First-principles data

Q: What does PBE0 give for hexagonal Ni2P?
A: The Ni spin moment is 0.00 μ_B.

In the lab, Co2TiSi (Fm-3m) shows a formation enthalpy of -245.6 kJ/mol (powder, 298 K, high-temperature direct synthesis calorimetry).
Q: What does PBEsol give for full-Heusler Co2TiSi?
A: The E_form is -0.7 eV per atom.

Measurements on Mn3B4 (Immm) find a formation enthalpy of -236.4 kJ/mol (orthorhombic, 298 K).
Task: estimate the r²SCAN+D3 result for Mn3B4 [No. 71].
Answer: E_form -0.4 eV per atom

As measured, CaV2O6 (C2/m) has a = 10.049, b = 3.671, c = 7.033 Å (powder XRD, on the paper's own axes).
Q: What does PBE+D3 give for CaV2O6 [No. 12]?
A: The unit cell dimension a is 9.937 angstrom, the cell length b is 3.645 angstrom, the length of lattice vector c is 7.154 angstrom and the β is 104.37 °.